Relaxed structures from a DFT study of GaN (P63mc) with Al on 1.39% of the Ga sites (6.1×10²⁰ cm⁻³); periodic array of neutral dopants, at the undoped r2SCAN lattice

They can include metastable forms, forms that only their symmetry keeps from distorting, and reference structures, such as a clean host or a free molecule. Many lattices were held, and may come from another functional.

A doped cell (1 Al, 71 Ga and 72 N atoms), relaxed in r2SCAN on the undoped crystal's lattice:
144
Lattice="0 11.0292 0 -9.5516 5.5146 0 0 0 15.5533" pbc="T T T"
Ga -3.181 1.837 0.004
Ga 0 1.838 0
Ga -7.96 4.598 0.004
Ga -4.776 4.596 0
Ga -1.59 4.594 0.004
Ga -6.37 7.352 0.004
Ga -3.184 7.353 0.001
Ga 0 7.353 0
Ga -7.962 10.108 0.004
Ga -4.776 10.11 0
Ga -1.591 10.113 0.004
Ga -6.368 12.867 0.001
N -3.18 1.837 1.959
N 0 1.838 1.951
N -7.961 4.6 1.959
N -4.776 4.596 1.954
N -1.589 4.593 1.959
N -6.372 7.351 1.959
N -3.184 7.353 1.956
N 0 7.353 1.954
N -7.963 10.107 1.959
N -4.776 10.11 1.954
N -1.591 10.115 1.959
N -6.368 12.867 1.956
Ga -1.586 0.922 2.606
Ga -6.369 3.678 2.593
Ga -3.184 3.677 2.594
Ga 0 3.67 2.606
Ga -7.965 6.437 2.606
Ga -4.778 6.434 2.593
Ga -1.591 6.432 2.593
Ga -6.367 9.191 2.594
Ga -3.183 9.192 2.593
Ga 0 9.19 2.594
Ga -7.96 11.947 2.593
Ga -4.774 11.949 2.593
N -6.374 3.681 4.547
N -3.186 3.678 4.546
N -4.783 6.436 4.547
N -1.591 6.426 4.547
N -6.366 9.192 4.546
N -3.178 9.196 4.547
N 0 9.189 4.546
N -7.961 11.941 4.547
N -4.769 11.951 4.547
N -1.548 0.945 4.566
N 0 3.625 4.566
N -8.004 6.459 4.566
Ga -3.172 1.839 5.184
Al 0 1.838 5.183
Ga -7.966 4.605 5.184
Ga -4.778 4.597 5.185
Ga -1.586 4.585 5.184
Ga -6.38 7.353 5.184
Ga -3.184 7.353 5.184
Ga 0 7.351 5.185
Ga -7.965 10.1 5.184
Ga -4.774 10.111 5.185
Ga -1.586 10.12 5.184
Ga -6.368 12.867 5.184
N -3.182 1.839 7.137
N 0 1.838 7.081
N -7.961 4.597 7.137
N -4.777 4.596 7.138
N -1.592 4.594 7.137
N -6.369 7.353 7.137
N -3.184 7.353 7.138
N 0 7.352 7.138
N -7.96 10.109 7.137
N -4.775 10.111 7.138
N -1.591 10.111 7.137
N -6.368 12.867 7.138
Ga -1.584 0.924 7.766
Ga -6.369 3.677 7.775
Ga -3.185 3.677 7.775
Ga 0 3.667 7.766
Ga -7.968 6.438 7.766
Ga -4.777 6.435 7.775
Ga -1.592 6.432 7.775
Ga -6.367 9.192 7.775
Ga -3.182 9.192 7.775
Ga 0 9.19 7.775
Ga -7.96 11.947 7.775
Ga -4.774 11.949 7.775
N -1.589 0.921 9.721
N -6.368 3.677 9.729
N -3.185 3.677 9.729
N 0 3.673 9.721
N -7.963 6.436 9.721
N -4.776 6.434 9.729
N -1.592 6.433 9.729
N -6.367 9.192 9.729
N -3.184 9.191 9.729
N 0 9.19 9.729
N -7.96 11.948 9.729
N -4.776 11.948 9.729
Ga -3.182 1.838 10.364
Ga 0 1.838 10.367
Ga -7.961 4.597 10.364
Ga -4.776 4.596 10.369
Ga -1.591 4.594 10.364
Ga -6.37 7.353 10.364
Ga -3.184 7.353 10.369
Ga 0 7.353 10.369
Ga -7.961 10.108 10.364
Ga -4.776 10.11 10.369
Ga -1.591 10.112 10.364
Ga -6.368 12.867 10.369
N -3.183 1.838 12.319
N 0 1.838 12.321
N -7.96 4.597 12.319
N -4.776 4.595 12.323
N -1.591 4.595 12.319
N -6.369 7.353 12.319
N -3.184 7.353 12.323
N 0 7.353 12.323
N -7.96 10.109 12.319
N -4.776 10.11 12.323
N -1.592 10.111 12.319
N -6.368 12.867 12.323
Ga -1.592 0.919 12.96
Ga -6.369 3.677 12.961
Ga -3.183 3.676 12.961
Ga 0 3.676 12.96
Ga -7.96 6.434 12.96
Ga -4.777 6.434 12.961
Ga -1.592 6.432 12.961
Ga -6.369 9.191 12.961
Ga -3.183 9.192 12.961
Ga 0 9.192 12.961
Ga -7.96 11.947 12.961
Ga -4.775 11.949 12.961
N -1.592 0.919 14.914
N -6.369 3.677 14.916
N -3.183 3.676 14.916
N 0 3.676 14.914
N -7.96 6.434 14.914
N -4.777 6.435 14.916
N -1.592 6.432 14.916
N -6.369 9.19 14.916
N -3.182 9.192 14.916
N 0 9.192 14.916
N -7.959 11.947 14.916
N -4.774 11.949 14.916
